First-principles data

Task: estimate the HSE result for ordered Mo2Si0.75Ge0.25 (space group P422).
Answer: average DOS within approximately ±0.4 eV of the Fermi level 0.587 states/eV per atom, maximum zone-centre phonon frequency ω_max of the modelled cell 479.2 1/cm and alloy formation enthalpy from the I4/mcm parent compounds Mo2Si and Mo2Ge 6.522 meV/atom

Q: What does HSE give for NiLa (space group P2_1/m)?
A: The volume per atom is 23 Å³/atom.

Task: estimate the MACE-MPA-0 (machine-learned potential) result for BSiPN4 (space group R3).
Answer: wavenumber of the lowest-lying optical phonon at the Brillouin zone centre (negative if imaginary) 148.1 1/cm

Task: estimate the r²SCAN result for PdAg3Nb8 (space group C2/m).
Answer: density 9.344 g cm⁻³, average nearest-neighbor distance 2.767 angstrom, a 8.676 angstrom, cell length b 6.941 angstrom, lattice parameter c 7.256 angstrom and lattice angle β of the conventional cell 107.4 deg

Task: estimate the MACE-MPA-0 (machine-learned potential) result for Mo5VGe2 (space group P-4m2).
Answer: elastic constant C44 88.50 GPa, Poisson's ratio (Hill) 0.317, vL (polycrystal) 6.382 km s⁻¹, vt (polycrystal) 3.304 km s⁻¹ and Debye temperature from elastic constants 446.3 K

Task: estimate the r²SCAN result for Mn2B2Si (space group Cmmm) (-1.6% biaxial strain parallel to (001)).
Answer: average DOS within approximately ±0.2 eV of the Fermi level 0.366 states/eV per atom, E_strain 9.514 meV/atom and ⟨σ∥⟩ (tension positive) -11.61 GPa

Task: estimate the HSE result for GaCuNiRu (space group F-43m).
Answer: volume per atom 12 Å³/atom

Q: What does LDA give for LiCuPt2 (space group Pmmm) (remark: doubtful: it includes the strain energy of another functional's geometry)?
A: The enthalpy of formation is -0.3 eV per atom.

Q: What does r²SCAN give for V3GeS8 (space group Immm)?
A: The net magnetic moment μ is 0.3 Bohr magnetons per atom.

Task: estimate the GGA-PBEsol result for TaLaBa2O6 (space group C2/m) (-3% biaxial strain parallel to (001)).
Answer: volume per atom 15 Å³/atom

Task: estimate the GGA-PBEsol result for GaCaH5 (space group F-43m).
Answer: enthalpy of formation -0.2 eV per atom

Task: estimate the MACE-MPA-0 (machine-learned potential) result for CdS (space group R3m) (+2.25% biaxial strain parallel to (0001)).
Answer: wavenumber of the lowest-lying optical phonon at the Brillouin zone centre (negative if imaginary) 28.46 1/cm

Task: estimate the GGA-PBEsol result for TaNb2N (space group C2/m).
Answer: volume per atom 15 Å³/atom

Task: estimate the GGA-PBEsol result for Sn2GeSi (space group P-4m2).
Answer: G_VRH 33.46 GPa, E_VRH 83.67 GPa, elastic constant C11 104.6 GPa, elastic constant C12 23.10 GPa, elastic constant C13 40.00 GPa and elastic constant C33 86.92 GPa

Task: estimate the PET-MAD-S 1.6 (machine-learned potential) result for AlIn5As3P3 (space group P3m1).
Answer: elastic constant C44 25.92 GPa, Poisson's ratio (Hill) 0.298, Vickers hardness (empirical model) 4.382 GPa, vL (polycrystal) 4.556 km s⁻¹, vt (polycrystal) 2.442 km s⁻¹ and Debye temperature from elastic constants 273.6 K

Q: What does LDA give for AuPd2La (space group P4/mmm)?
A: The volume per atom is 18 Å³/atom.

Q: What does GGA-PBEsol give for MgNi2In (space group P63/mmc) (remark: without LO-TO splitting)?
A: The top zone-centre optical mode is 320 1/cm.

In experiments on unstrained GaMnGe (P4/nmm), the saturation moment per atom is 0.5533 μB (4.2 K, saturation magnetization).
Q: What does r²SCAN+rVV10 give for GaMnGe (space group P4/nmm) (-2.4% [100] uniaxial strain)?
A: The net magnetic moment μ is 0.9 Bohr magnetons per atom.

Q: What does SCAN give for Ca6ZrS8 (space group Fm-3m)?
A: The enthalpy of formation is -2.3 eV per atom.

Q: What does PBEsol+D3(BJ) give for CuHg2AlSe4 (space group I-42m)?
A: The calculated band gap is 0.0 eV.

Task: estimate the r²SCAN result for KLaTi2O6 (space group Imm2) (remark: doubtful).
Answer: hole conductivity effective mass (directional harmonic mean) 2.366 m0

Measurements on MgTe (P63mc) find a static permittivity of 6.1 (β, wurtzite).
Q: What does AM05 give for wurtzite MgTe (space group P63mc)?
A: The static dielectric constant is 8.

Task: estimate the r²SCAN result for Na2RbAs (space group Fm-3m).
Answer: calculated band gap 1.1 eV

Task: estimate the LDA result for B2CS (space group I-42d).
Answer: effective mass of electrons 0.35 m0